Computed values

At the PET-OMat-S (machine-learned potential) level, trigonal Ag2Sn3 (P-3m1) (uniaxial strain ∥ [11-20]: -3%) (remark: doubtful: it relaxed to a cell whose proportions differ from the given one's by over 8%) shows an E_strain of 0.016 meV per atom and a uniaxial stress (+ tensile, − compressive) of 0.070 GPa.
At the WC level, rhombohedral LiVF3 (R-3) (+1% biaxial (0001) strain at constant perpendicular cell length) shows a largest local magnetic moment (spin contribution) of 2.296 Bohr magnetons.
According to vdW-DF-cx, cubic LaAuCdCu (F-43m) (under an applied pressure of 4 GPa) has a D(E) averaged from about 0.2 eV below to about 0.2 eV above E_F of 0.848 states/eV per atom and a mean Fermi velocity ⟨v_F⟩ of 4.659 10⁵ m/s.
According to DFT-PBEsol, hexagonal K2NF (P-6m2) (under an applied pressure of 5 GPa) has an average volume per atom of 17.1 Å3/atom.
According to rigid-ion Morse (force field), TiO2-II (Pbcn) has an average volume per atom of 10.4 Å3/atom. As measured, TiO2 (P42/mnm) has a volume of 10.41 Å³/atom (diffraction).
According to WC, tetragonal rutile SnO2 (under an applied pressure of 4 GPa) has an average volume per atom of 12.3 Å3/atom. When SnO2 (P42/mnm) at ambient pressure is measured, the volume is 11.97 Å³/atom (diffraction).
According to DFT-PBE, ferroelectric LiNbO3 (initialized in the R3c phase) has a ΔH_f of -2.57 eV atom⁻¹. Experimentally, it has a formation enthalpy of -1342 kJ/mol (rhombohedral, powder, 298 K, oxide melt solution calorimetry with thermochemical cycle).
At the PET-OMat-S (machine-learned potential) level, orthorhombic HfWO5 (Pmn2_1) (+1% biaxial (010) strain at constant perpendicular cell length) shows an E_strain of 3.709 meV per atom and an avg. in-plane stress (+ = tension) of 3.931 GPa.
According to DFT-PBE, antiferrodistortive SrTiO3 (-1% (001) biaxial strain) has an average volume per atom of 12.1 Å3/atom. When unstrained SrTiO3 (I4/mcm) is measured, the volume is 11.84 Å³/atom (diffraction).
At the DFT-PBE level, orthorhombic AlGaAsP (Pmm2) (+2.4% (010) biaxial strain) shows a directionally averaged hole effective mass (harmonic mean) of 0.191 m₀, an E_strain of 11.81 meV per atom and an avg. in-plane stress (+ = tension) of 3.540 GPa.
According to DFT-PBEsol, hexagonal Lu2CoIn3 (P6_3/mmc) (NM calculation) has an average volume per atom of 20.6 Å3/atom.
At the PET-OMAD-S (machine-learned potential) level, tetragonal Cr5B3 (I4/mcm) shows an average volume per atom of 8.9 Å3/atom. Experiment gives it a volume of 9.91 Å³/atom (diffraction).
According to TPSS, orthorhombic TiW (Cmmm) has a calculated band gap of 0.00 eV.
According to DFT-PBEsol, trigonal Si3As4 (P31c) (-1.2% (0001) biaxial strain) has a (0001) out-of-plane strain of 0.702 %.
At the DFT-PBEsol level, GaAlN2 (Ima2) shows a calculated band gap of 2.70 eV.
At the DFT (LDA) level, monoclinic InGaSeTe (Cm) shows a ΔH_f of -0.36 eV atom⁻¹.